First-principles data

compound	symmetry	system	experimental value	method	remark	result
double perovskite Ba2CoWO6	-	-	ordered moment = 2 μB (cubic double perovskite, rock-salt ordered, powder, for Co, 2 K, neutron diffraction)	PBEsol	-	largest single-site spin moment (m_max) 2.587 μ_B
orthorhombic Nb3CN2	#71	-	-	PET-MAD-S 1.6 (machine-learned potential)	without LO-TO splitting	maximum zone-center phonon frequency (no LO-TO splitting) 646 1/cm
cubic WCo2	#227	-	-	PBEsol	-	magnetic moment per atom 0.11 μB/atom
trigonal Hf3Se5S	#157	-	-	revPBE	doubtful: it includes the strain energy of another functional's geometry	ΔH_mix relative to HfSe2 (P-3m1) and HfS2 (P-3m1) -0.372 meV/atom
triclinic MgMn4O6	#2	Ru-on-Mn substitution (site 1 of 2), 1 out of 12	-	AM05	-	net spin magnetisation per cell 1 μ_B; largest single-site spin moment (m_max) 4.240 μ_B
Sb2O5	Cmcm	N substituting for O (site 3 of 3), 1 in 30	-	PBEsol+D3(BJ)	-	net spin magnetisation per cell 1 μ_B; largest single-site spin moment (m_max) 0.514 μ_B
Ga2NP	R3m	(11-20) surface, 3.5 Å film	-	PBEsol	-	CBM depth below vacuum 3.34 eV
trigonal Ge2Sb2S5	#164	sheet, 1 layer thick	-	LDA	-	ionisation energy 5.58 eV
orthorhombic Ba3CaZn2N4	#38	-	-	PBE	doubtful: the cell and its end members may not have kept one structure	ΔH_mix relative to Ca2ZnN2 (I4/mmm) and Ba2ZnN2 (I4/mmm) 62.72 meV/atom
rhombohedral B2AsSb	#160	neutral missing As atom, pure-element reservoirs, 28-atom supercell	-	SevenNet-0 (machine-learned potential)	-	ΔEf 4.04 eV
trigonal Ge3C	#156	(11-20) surface, 3.6 Å slab	-	PBE	-	⟨dNN⟩ 2.029 Å; film thickness (nucleus to nucleus) 2.985 Å; shortest interatomic distance d_min 1.882 Å
InN	Cmc21	O substituting for N, under -2.25% of biaxial strain in the (11-20) plane, 1 in 16	-	PBEsol	-	lattice constant a 3.616 Å; cell length b 5.992 Å; unit cell dimension c 5.588 Å; doped-site bond distance d_avg, averaged over the 4 nearest neighbours 2.203 Å; lattice volume change on a per-atom basis 0.405 %